Calculated properties

Crystal & Symmetry & experimental value & Method & Bulk modulus [GPa] \\
\hline
L-Mg2NF & - & - & r²SCAN & 113 \\
monoclinic HgCd2S3 & Cc & - & r²SCAN & 60 \\
fcc praseodymium & Fm-3m & Pr (P63/mmc): bulk modulus 30.6 GPa (measurement temperature between 1 and 300 K) & r2SCAN+rVV10 & 32 \\
Heusler ScCu2Ga & Fm-3m & - & r²SCAN & 119 \\
tetragonal SrRuO4 & I4_1/a & - & r2SCAN+U & 73 \\
rhombohedral Sc8HfN6 & R-3 & - & r²SCAN & 135 \\
Hf3SiN & Cmcm & - & r²SCAN & 186 \\
CaNi2Zn3 & P6/mmm & - & r²SCAN & 98 \\
orthorhombic Ti3CSe & Cmcm & - & r²SCAN & 154 \\
rhombohedral lithium metavanadate (LiVO3) & R-3 & - & r²SCAN & 101 \\
cubic TiFeCoAl & F-43m & - & r2SCAN+rVV10 & 211 \\
orthorhombic Zn3Ti2O7 & Cmc2_1 & - & r²SCAN & 171 \\
Lu2AgHg & Fm-3m & - & PBEsol & 84 \\
MgVB4 & P6/mmm & - & PBEsol & 201 \\
Ag2HgGeTe3Se & Cm & - & r2SCAN+rVV10 & 38 \\
orthorhombic BiCuPdS3 & P2_12_12_1 & - & r²SCAN & 60 \\
rhombohedral Mg8Mn3O11 & R-3m & - & r2SCAN+U & 164 \\
rhombohedral Bi8Te3 & R-3m & - & r2SCAN+rVV10 & 35 \\
Zr3SnO & Cmcm & - & r²SCAN & 145 \\
rhombohedral NaInNb(PO4)3 & R3c & - & r²SCAN & 99 \\
Sn4Se4Br & I4/m & - & r2SCAN+rVV10 & 35 \\
Zr6FeBi2 & P-62m & - & PBEsol & 114 \\
orthorhombic Sr2CaAs2 & Ibam & - & r2SCAN+rVV10 & 39 \\
monoclinic titanium tritelluride (TiTe3) & P2_1/m & - & r2SCAN+rVV10 & 36 \\
tetragonal zirconium silicon sulfide (ZrSiS) & P4/nmm & bulk modulus 141 GPa (tetragonal PbFCl-type, high-pressure synchrotron XRD) & r²SCAN & 133 \\
cubic Cr2Ru & Fd-3m & - & r²SCAN & 274 \\
Ga2TeSe & P-6m2 & - & r2SCAN+rVV10 & 29 \\
tetragonal BeZnSn2As4 & I-4 & - & r2SCAN+rVV10 & 67 \\
Mn3FeSi4 & R3 & - & r²SCAN & 190 \\
orthorhombic TaAl & Cmmm & - & r²SCAN & 167 \\
cubic Zr4GeSb3 & Pm-3m & - & r²SCAN & 101 \\
tetragonal Sc2Mg3 & I4/mmm & - & r2SCAN+rVV10 & 49 \\